Computed values

DFT-r2SCAN run on InBiSnS [R3m] finished: volume = 32 Å³/atom
DFT (LDA) run on In2Tl3Cl2Br3 [Cm], +2.4% equibiaxial strain in (001) finished: volume = 32 Å³/atom
DFT (LDA) run on scandium indium lead bromide (ScInPbBr6) [P312] finished: volume = 32 Å³/atom
Stillinger-Weber (force field) run on HgZn4Te5 [I-4m2] finished: volume = 29 Å³/atom
PET-OMAD-S (machine-learned potential) run on Nb-Ru-Mo compound NbRuMo2 [F-43m] finished: volume = 15 Å³/atom
PET-MAD-S 1.6 (machine-learned potential) run on cubic antiperovskite AuCa3N, under uniaxial strain of +2.4% in the [001] direction finished: volume = 22 Å³/atom [expt.: unstrained AuCa3N (Pm-3m): volume = 22.42 Å³/atom (diffraction)]
r2SCAN+D3(BJ)-ATM run on NaCaAt3 [P63/mmc] finished: volume = 47 Å³/atom
PET-MAD-S 1.6 (machine-learned potential) run on Zn2SeTe [P3m1] finished: volume = 26 Å³/atom
DFT-r2SCAN run on PdRb2AsP [P2_1/m] finished: volume = 30 Å³/atom
HISS run on K2Li2SeTe [P4mm], -1.2% uniaxial strain along [110] finished: volume = 27 Å³/atom
DFT-r2SCAN run on Rb-Mg-Bi compound RbMgBi [P4/nmm] finished: volume = 36 Å³/atom
TM run on zincblende PbTe finished: volume = 47 Å³/atom [expt.: PbTe (Fm-3m): volume = 33.61 Å³/atom (298 K, diffraction)]
DFT-HSE06 run on Mn-In-Al compound MnInAl2 [I4/mmm] finished: volume = 18 Å³/atom
HISS+SOC run on potassium tin hydride (KSnH) [P2_1/m] finished: volume = 28 Å³/atom
DFT-PBEsol run on Ir-Co-Al-Ga compound Ir2Co4AlGa5 [I4/mmm] finished: volume = 12 Å³/atom
DFT-PBEsol run on HgCdSTe [Pmm2], +1.6% equibiaxial strain in (001) finished: volume = 30 Å³/atom
PET-OMat-S (machine-learned potential) run on KHClI [Pm], pressurized to 4 GPa finished: volume = 26 Å³/atom
DFT-r2SCAN run on calcium silver zinc silicide (CaAgZnSi2) [I-4m2], -1.5% equibiaxial strain in (001) finished: volume = 18 Å³/atom
N12 run on La-Ni-Cu compound LaNi3Cu2 [P6/mmm] finished: volume = 14 Å³/atom
DFT-PBEsol run on Nb3B4 [Immm], -1.6% biaxial strain in the (100) plane finished: volume = 10 Å³/atom [expt.: unstrained Nb3B4 (Immm): volume = 10.97 Å³/atom (diffraction)]
WC run on zirconium silicide (ZrSi) [F-43m] finished: volume = 27 Å³/atom [expt.: ZrSi (Cmcm): volume = 17.49 Å³/atom (diffraction)]
DFT-r2SCAN run on Ca-Rh-Sn compound CaRhSn5 [P4/mmm] finished: volume = 24 Å³/atom
DFT-HSE06 run on Ni-Au compound Ni4Au [R-3m], pressurized to 6 GPa (remark: doubtful: the cell isn't fully relaxed) finished: volume = 12 Å³/atom
PET-OMat-S+D3(BJ) (machine-learned potential) run on Ba3Mg2Cu2As4 [P-3m1] finished: volume = 25 Å³/atom